Computed values

At the DFT-PBE level, tungsten(IV) selenide (space group #157) shows a computed smallest valence-to-conduction band separation at the same k-point of 0.64 eV. When WSe2 (P63/mmc) is measured, the smallest direct gap is 1.69 eV (as the energy of the A exciton, extrapolated to 0 K, by reflectance contrast spectroscopy, on a flake 20 nm thick).